Computed values

AgHg₂InSe₄ (space group Cm) by HSE06 hybrid DFT => calculated minimum direct band gap 0.23 eV
Dy₂Ti₂O₇ (space group Fd-3m) by HSE06 hybrid DFT (remark: 4f levels left out) => calculated minimum direct band gap 4.50 eV
NaCd₂InTe₄ (space group I-4) by HSE06 hybrid DFT => calculated minimum direct band gap 1.59 eV
Zn₃Se₂S (space group Cc) by HSE06 hybrid DFT => calculated minimum direct band gap 2.59 eV, calculated band gap in the presence of spin-orbit coupling 2.49 eV, density ρ 4.85 g cm⁻³, energy above the convex hull of competing phases 6 meV/atom
SnSe₂ (space group Fd-3m) by HSE06 hybrid DFT => calculated minimum direct band gap 1.22 eV [observed: SnSe2 (phase not stated): smallest direct gap = 1.97 eV (single crystal, 77 K, allowed direct transitions, n-type, optical absorption)]
La₃BiO₆ (space group Cmcm) by HSE06 hybrid DFT => calculated minimum direct band gap 4.49 eV
KAlTiO₄ (space group P31c) by HSE06 hybrid DFT => calculated minimum direct band gap 6.01 eV
ZnAlAsSe (space group R3m) by HSE06 hybrid DFT => calculated minimum direct band gap 2.47 eV
Rb₄CdBr₆ (space group R-3c) by HSE06 hybrid DFT => calculated minimum direct band gap 4.52 eV, calculated band gap in the presence of spin-orbit coupling 4.38 eV
MgSnO3 (space group R3c) by HSE06 hybrid DFT => calculated minimum direct band gap 4.26 eV, calculated band gap in the presence of spin-orbit coupling 4.14 eV [observed: MgSnO3 (phase not stated): optical gap = 3.38 eV (film, direct allowed, spray-deposited from 1:1 Mg:Sn solution, annealed at 500 C, Tauc plot)]
SnNb₂O₆ (space group C2/c) by HSE06 hybrid DFT => calculated minimum direct band gap 2.77 eV, calculated band gap in the presence of spin-orbit coupling 2.65 eV, density ρ 5.69 g cm⁻³, energy above the convex hull of competing phases -7 meV/atom [observed: band gap = 2.4 eV]
fluorite CdF2 (space group Fm-3m) by HSE06 hybrid DFT => calculated minimum direct band gap 5.80 eV, calculated band gap in the presence of spin-orbit coupling 5.20 eV [observed: smallest direct gap = 8.4 eV, band gap = 7.8 eV (an indirect gap, at an unstated temperature)]
CdBe₂Te₃ (space group Cmc2₁) by HSE06 hybrid DFT => calculated minimum direct band gap 2.84 eV, density ρ 5.49 g cm⁻³
Ca₂InPN₄ (space group P2₁) by r2SCAN meta-GGA => calculated minimum direct band gap 2.17 eV
2H-WTe2 (space group P63/mmc) by HSE06 hybrid DFT => calculated minimum direct band gap 1.35 eV
HgCd₃S₄ (space group P-43m) by HSE06 hybrid DFT => calculated minimum direct band gap 1.66 eV, calculated band gap in the presence of spin-orbit coupling 1.65 eV
CsKTiO₃ (space group C2/c) by HSE06 hybrid DFT => calculated minimum direct band gap 5.47 eV
orthorhombic CaVO₃ by HSE06 hybrid DFT => calculated minimum direct band gap 2.03 eV
α-cristobalite GaPO₄ by HSE06 hybrid DFT => calculated minimum direct band gap 6.59 eV, calculated band gap in the presence of spin-orbit coupling 6.59 eV [observed: GaPO4 (P3121): band gap = 7.1 eV]
AgIn₅Te₈ (space group P-42m) by HSE06 hybrid DFT => calculated minimum direct band gap 1.10 eV [observed: AgIn5Te8 (alloy, I-42m): band gap = 0.99 eV (UV-vis absorption)]
In₂SbAs (space group P-4m2) by HSE06 hybrid DFT => calculated minimum direct band gap 0.14 eV, calculated band gap in the presence of spin-orbit coupling 0.00 eV [observed: InAs0.50Sb0.50 (alloy, zinc blende, F-43m): band gap = 0.11 eV (film, 5 K, magneto-infrared transmission)]
CaZrV₂O₈ (space group I-4m2) by r2SCAN meta-GGA => calculated minimum direct band gap 2.89 eV
Ca₇W₄O₁₉ (space group C2/m) by HSE06 hybrid DFT => calculated minimum direct band gap 4.25 eV, density ρ 6.01 g cm⁻³, energy above the convex hull of competing phases 89 meV/atom
ZnTa₂O₆ (space group P4₂/mnm) by HSE06 hybrid DFT => calculated minimum direct band gap 4.54 eV [observed: ZnTa2O6 (Pbcn): band gap = 4.36 eV]